Calculated properties

CoIr4Zn in P4/mmm by GGA-PBEsol (remark: doubtful) -> E$_{MAE}$ (easy axis > 0) 0.181 meV atom⁻¹, MCA energy density (+ easy axis, − easy plane) 2.163 MJ/m³
Ni2Ir4GaAl in P4/mmm by GGA-PBEsol (remark: doubtful) -> E$_{MAE}$ (easy axis > 0) 0.017 meV atom⁻¹, MCA energy density (+ easy axis, − easy plane) 0.215 MJ/m³
hafnium iron nitride Hf$_2$FeN in P6$_3$/mmc, no. 194 by GGA-PBEsol (remark: doubtful) -> E$_{MAE}$ (easy axis > 0) 0.049 meV atom⁻¹, MCA energy density (+ easy axis, − easy plane) 0.574 MJ/m³
manganese lead germanide Mn$_3$PbGe$_2$ in P6/mmm, no. 191 by GGA-PBEsol (remark: doubtful) -> E$_{MAE}$ (easy axis > 0) -0.089 meV atom⁻¹
intermetallic CrIr$_7$ in Fm$\bar{3}$m, no. 225, biaxially strained by +3% in the (111) plane, cell otherwise fixed by GGA-PBEsol (remark: doubtful) -> E$_{MAE}$ (easy axis > 0) 0.014 meV atom⁻¹
MnCu5Sb in P4/mmm by GGA-PBEsol (remark: doubtful) -> E$_{MAE}$ (easy axis > 0) 0.013 meV atom⁻¹
Mn$_4$SnC$_2$As in P$\bar{6}$m2, no. 187, lattice parameters set to Mn$_4$GeC$_2$As values by LDA (remark: doubtful) -> E$_{MAE}$ (easy axis > 0) -0.042 meV atom⁻¹, MCA energy density (+ easy axis, − easy plane) -0.644 MJ/m³, orbital part of the moment on the most strongly magnetic element 0.001 μ_B
CrPd2Ag in P4/mmm, at 4 GPa by GGA-PBEsol (remark: doubtful: the k-mesh, or the interpolation on it, may be too coarse) -> E$_{MAE}$ (easy axis > 0) 0.000 meV atom⁻¹, MCA energy density (+ easy axis, − easy plane) 0.005 MJ/m³
intermetallic NbCo$_4$Pt in F$\bar{4}$3m, no. 216, +3% (001) biaxial strain by GGA-PBEsol (remark: doubtful) -> E$_{MAE}$ (easy axis > 0) 0.108 meV atom⁻¹, MCA energy density (+ easy axis, − easy plane) 1.395 MJ/m³
intermetallic NbMn$_2$Fe in P4/mmm, no. 123, lattice parameters set to NbRu$_2$Fe values by GGA-PBEsol (remark: doubtful) -> E$_{MAE}$ (easy axis > 0) -0.005 meV atom⁻¹
intermetallic Mn$_4$Co$_3$Pt in P4/mmm, no. 123 by GGA-PBEsol (remark: doubtful) -> E$_{MAE}$ (easy axis > 0) 0.213 meV atom⁻¹, MCA energy density (+ easy axis, − easy plane) 2.851 MJ/m³
intermetallic CoPt$_3$ in Cmmm, no. 65 by optPBE-vdW (remark: doubtful) -> E$_{MAE}$ (easy axis > 0) 0.060 meV atom⁻¹, MCA energy density (+ easy axis, − easy plane) 0.681 MJ/m³ [measured: Co0.25Pt0.75 (alloy, disordered fcc, Fm-3m): magnetic anisotropy constant = 0.25 MJ/m³ (perpendicular anisotropy energy, (111)-textured 200 Å-class film grown at 200 °C on Pt underlayer)]
intermetallic MnAu$_4$CuGa$_2$ in P4/mmm, no. 123 by GGA-PBEsol (remark: not the ground state; doubtful) -> E$_{MAE}$ (easy axis > 0) 0.049 meV atom⁻¹, MCA energy density (+ easy axis, − easy plane) 0.504 MJ/m³
manganese platinum sulfide MnPtS$_2$ in R$\bar{3}$m, no. 166 by LDA (remark: doubtful) -> E$_{MAE}$ (easy axis > 0) 0.017 meV atom⁻¹, MCA energy density (+ easy axis, − easy plane) 0.188 MJ/m³
intermetallic PtCo$_5$ in P$\bar{6}$2m, no. 189 by GGA-PBEsol (remark: doubtful) -> E$_{MAE}$ (easy axis > 0) 0.037 meV atom⁻¹, MCA energy density (+ easy axis, − easy plane) 0.526 MJ/m³
iron cobalt platinum nitride FeCo$_2$PtN in P4/mmm, no. 123, +1% (001) biaxial strain by GGA-PBEsol (remark: doubtful) -> E$_{MAE}$ (easy axis > 0) -0.038 meV atom⁻¹, MCA energy density (+ easy axis, − easy plane) -0.570 MJ/m³
Co2PtNi3 in P3m1, -2.4% biaxial strain in the (0001) plane by GGA-PBEsol (remark: doubtful) -> E$_{MAE}$ (easy axis > 0) 0.264 meV atom⁻¹, MCA energy density (+ easy axis, − easy plane) 3.822 MJ/m³
intermetallic Rh$_5$Co in P$\bar{3}$m1, no. 164, biaxially strained by +1% in the (0001) plane, cell otherwise fixed by rVV10 (remark: doubtful: the k-mesh, or the interpolation on it, may be too coarse) -> E$_{MAE}$ (easy axis > 0) 0.052 meV atom⁻¹, MCA energy density (+ easy axis, − easy plane) 0.589 MJ/m³
intermetallic PtCo$_2$Pd in P3m1, no. 156 by LDA (remark: doubtful) -> E$_{MAE}$ (easy axis > 0) 0.189 meV atom⁻¹, MCA energy density (+ easy axis, − easy plane) 2.410 MJ/m³
isoferroplatinum (FePt$_3$), -1.6% (001) biaxial strain by GGA-PBEsol (remark: not the ground state; doubtful) -> E$_{MAE}$ (easy axis > 0) 0.221 meV atom⁻¹, MCA energy density (+ easy axis, − easy plane) 2.503 MJ/m³, orbital part of the moment on the most strongly magnetic element 0.079 μ_B [measured: FePt3 (chemically disordered, Fm-3m): magnetic anisotropy constant = 0.006 MJ/m³ (film, uniaxial Ku, disordered by ion irradiation)]
chromium manganese germanide CrMnGe in P6$_3$/mmc, no. 194 by LDA (remark: doubtful) -> E$_{MAE}$ (easy axis > 0) 0.000 meV atom⁻¹, MCA energy density (+ easy axis, − easy plane) 0.004 MJ/m³, orbital part of the moment on the most strongly magnetic element 0.014 μ_B
L10 CoPt by LDA (remark: doubtful) -> E$_{MAE}$ (easy axis > 0) 1.035 meV atom⁻¹, MCA energy density (+ easy axis, − easy plane) 13.19 MJ/m³ [measured: magnetic anisotropy constant = 4.9 MJ/m³]
intermetallic Fe$_3$InSn$_2$ in P6/mmm, no. 191 by GGA-PBEsol (remark: not the ground state; doubtful) -> E$_{MAE}$ (easy axis > 0) 0.082 meV atom⁻¹, MCA energy density (+ easy axis, − easy plane) 0.764 MJ/m³
manganese iron magnesium nitride MnFe$_2$MgN in P4/mmm, no. 123, -1% (001) biaxial strain by LDA (remark: doubtful) -> E$_{MAE}$ (easy axis > 0) -0.073 meV atom⁻¹, MCA energy density (+ easy axis, − easy plane) -1.170 MJ/m³, orbital part of the moment on the most strongly magnetic element 0.039 μ_B, strain energy 3.208 meV atom⁻¹, avg. in-plane stress (+ = tension) -5.469 GPa
W3CoNi4 in P4/mmm, on the lattice of Fe3CoNi4 by GGA-PBEsol (remark: doubtful) -> E$_{MAE}$ (easy axis > 0) -0.002 meV atom⁻¹, MCA energy density (+ easy axis, − easy plane) -0.037 MJ/m³
intermetallic FeIr$_4$In$_3$ in P4/mmm, no. 123, +1.2% (001) biaxial strain by GGA-PBEsol (remark: doubtful) -> E$_{MAE}$ (easy axis > 0) 0.293 meV atom⁻¹, MCA energy density (+ easy axis, − easy plane) 2.963 MJ/m³
intermetallic Co$_2$PtCu in P4mm, no. 99, lattice parameters set to Co$_2$NiCu values by LDA (remark: doubtful) -> E$_{MAE}$ (easy axis > 0) 0.036 meV atom⁻¹, MCA energy density (+ easy axis, − easy plane) 0.572 MJ/m³
PdNi2 in P-3m1, +0.75% biaxial strain in the (0001) plane by GGA-PBEsol (remark: doubtful) -> E$_{MAE}$ (easy axis > 0) 0.103 meV atom⁻¹, MCA energy density (+ easy axis, − easy plane) 1.360 MJ/m³
MnCo3Fe2Ni2 in P-4m2, on the lattice of MnCo3Pt2Ni2 by GGA-PBEsol (remark: doubtful) -> E$_{MAE}$ (easy axis > 0) -0.042 meV atom⁻¹
CuFeBi in P4/nmm, +1.6% uniaxial strain along [001] by LDA (remark: doubtful) -> E$_{MAE}$ (easy axis > 0) -0.321 meV atom⁻¹, MCA energy density (+ easy axis, − easy plane) -3.165 MJ/m³
TiMnPt2 in P4/mmm by GGA-PBEsol (remark: doubtful) -> E$_{MAE}$ (easy axis > 0) 0.518 meV atom⁻¹, MCA energy density (+ easy axis, − easy plane) 5.850 MJ/m³
intermetallic Mn$_2$AlGa in P4/mmm, no. 123 by GGA-PBEsol (remark: doubtful) -> E$_{MAE}$ (easy axis > 0) -0.084 meV atom⁻¹, MCA energy density (+ easy axis, − easy plane) -1.086 MJ/m³